Compound  Symmetry  observed  Theory  Volume [Å³/atom]
PbTi₂O₆  #136  -  HSE06+D3  11
ZrNi₂P₂  #164  -  DFT (r2SCAN)  14
NdRhIn₅  #123  -  DFT (PBEsol)  23
LaB3O6  C2/c  volume = 10.53 Å³/atom (diffraction)  DFT (r2SCAN)  11
VFeP₂  #194  -  DFT (r2SCAN)  13
Cs2S  R-3m  Cs2S (Pnma): volume = 39.93 Å³/atom (diffraction)  rev-vdW-DF2  42
K₂Zn₂BeO₄  #9  -  DFT (r2SCAN)  13
Cs₃Y₂Cu₃Br₁₂  #1  -  r²SCAN+rVV10  34
LaRuGe  #63  -  DFT (r2SCAN)  22
Ni5CuGe2  P4/mmm  -  DFT (r2SCAN)  11
B2 ScPt  -  volume = 17.45 Å³/atom (diffraction)  DFT (r2SCAN)  18
CdGa₄Te₈  #111  -  DFT (r2SCAN)  34